Calculations on the (010) surface of LaCu2InO4 (space group C2/m) (9.1 Å film) with SevenNet-l3i5 (machine-learned potential) yield a surface energy γ of 0.58 J m-2.
With PBE+SOC, we obtain for MoWO6 (space group P4/mmm) a calculated occupied-unoccupied gap of 0.130 eV.
Calculations on the Se_{Cl} defect in TlCl (thallium chloride) (space group Cmcm) (1/12 substitution) with PBEsol yield a substitutional energy of 2.44 eV.
Calculations on the (100) surface of ZrPtGe2 (space group Pmn21) (4.1 Å film) with MACE-MPA-0 (machine-learned potential) yield a surface energy γ of 1.13 J m-2.
With PBE, we obtain for a (11-20)-oriented slab of LaLuO3 (lanthanum lutetium oxide) (film thickness ~8 Å, plane indexed on the ordered lattice, Y replacing the outermost La atoms) a calculated min. direct gap of 2.843 eV.
Calculations on BiCl3 (space group Pm-3m) with PBE yield an atomic volume of 40.8 A^3/atom. As measured, BiCl3 (Pna21) has a volume of 27.58 Å³/atom (diffraction).
Calculations on the neutral V_{Si} defect (site 2 of 7) in SnSi11 (space group R3) (silicon-rich, 24 atoms/cell) with LDA yield a formation energy E_f of 3.05 eV.
Calculations on MgCd3S2Se2(010) (space group Cm) (8.4 Å thin film) with PET-MAD-S 1.6 (machine-learned potential) yield a surface energy γ of 0.44 J m-2.
With PBE, we obtain for the (010) surface of Pb2SnS2Se (space group Cm) (8.5 Å film) a calculated min. direct gap of 1.264 eV.
With PBEsol, we obtain for GeC3(100) (space group Imm2) (4.2 Å thin film) an average DOS within approximately ±0.2 eV of the Fermi level of 0.203 states/eV per atom.
Calculations on In2GaN2As(010) (space group Imm2) (7.5 Å thin film) with PBE+D3 yield a work function Φ of 4.14 eV.
Calculations on Al substituting for Si (next to 3 C) in Si3C (space group R3m) (1 in 21) with r2SCAN yield a substitutional energy of -1.50 eV.
With LDA, we obtain for the (110) surface of L10 AuCu (space group P4/mmm) (8.0 Å film) (remark: doubtful: it includes the strain energy of another functional's geometry) a surface energy γ of 1.64 J m-2.
Calculations on the Bi_{Sn} defect in SnSiO4 (space group Cmmm) (1/8 substitution) with r2SCAN yield a largest atomic spin magnetic moment of 0.136 Bohr magnetons.
Calculations on a nanosheet of matlockite-type calcium hydride bromide (2-layer stack) with PBE yield an E_vac − E_VBM of 6.98 eV.
With r2SCAN, we obtain for a (100)-oriented slab of Ni2MnGa (thickness ≈ 8 Å, indexed as {110} in the underlying tetragonal cell, W substituted for the outermost Mn) a net magnetic moment μ of 0.44 μ_B/atom.
With PBEsol, we obtain for InAl3As4 (space group I4/mmm) a unit cell dimension a of 5.374 Å, a c lattice constant of 10.73 Å, a volumetric mass density of 5.310 g/cm^3, an average distance from each atom to its closest neighbor of 2.635 Å and a minimum atomic pair distance r_min of 2.554 Å.
With SevenNet-l3i5 (machine-learned potential), we obtain for Co2PtNi3Si6 (space group Pm) an arithmetic mean of the Voigt and Reuss shear moduli of 38.67 GPa, a Young's modulus (Voigt–Reuss–Hill average) of 108.5 GPa and a polycrystalline Poisson's ratio ν (Hill average) of 0.402.
Calculations on CrMnAs2 (space group Pmc21) with PBEsol yield a ΔE_f of -0.26 eV/atom.
Calculations on a sheet of In2SeS (space group P63mc) (1 layer) with HSE06@PBE (remark: doubtful) yield an E_vac − E_VBM of 6.56 eV.
Calculations on CaMn2PAs(11-20) (space group P3m1) (3.7 Å thin film) with LDA yield an average DOS within approximately ±0.2 eV of the Fermi level of 0.682 states/eV per atom, a spin polarisation near the Fermi level of 3.67 % and a largest atomic spin magnetic moment of 2.607 Bohr magnetons.
Calculations on MgRuN2(11-20) (space group R3m) (8.2 Å thin film) with PBE yield an EA of 3.67 eV.
With PBE+U, we obtain for the F_{O} defect in TiO2 (titanium dioxide) (space group Fd-3m) (dopant: F, 25%) (remark: doubtful) a total magnetization of the cell of 0.000 Bohr magnetons and a largest atomic spin magnetic moment of 0.000 Bohr magnetons.
With PBEsol, we obtain for the S_{I} defect in CaH12O6I2 (space group P321) (1/4 substitution) a total magnetization of the cell of 0.999 Bohr magnetons and a largest atomic spin magnetic moment of 0.421 Bohr magnetons.